[DFT-PBEsol] AgAu [R-3m]: lattice constant a = 2.866 Å, lattice constant c = 14.14 Å, density = 15.10 g/cm³, mean distance to the nearest neighbour = 2.866 Å
[DFT-PBE] AgAuInPd [R-3m]: lattice constant a = 4.664 Å, lattice constant c = 22.94 Å, density = 12.13 g/cm³, mean distance to the nearest neighbour = 2.850 Å
[DFT-PBE] InBN2 [R3m]: lattice constant a = 3.091 Å, lattice constant c = 15.61 Å, density = 5.923 g/cm³, mean distance to the nearest neighbour = 1.713 Å, shortest distance from In to its first shell of neighbours = 2.086 Å, longest distance from In to its first shell of neighbours = 2.137 Å
[DFT-PBE] RhSi [P21/c], -0.75% biaxial strain in the (001) plane: lattice constant a = 4.573 Å, lattice constant b = 4.562 Å, lattice constant c = 5.642 Å, density = 8.133 g/cm³, mean distance to the nearest neighbour = 2.416 Å, shortest distance from Rh to its first shell of neighbours = 2.416 Å; vs observed: RhSi (P21/c): a = 4.589, b = 4.573, c = 5.524 Å (powder, on the paper's own axes); unstrained RhSi (B20, P213): density = 8.5 g/cm³ (X-ray density)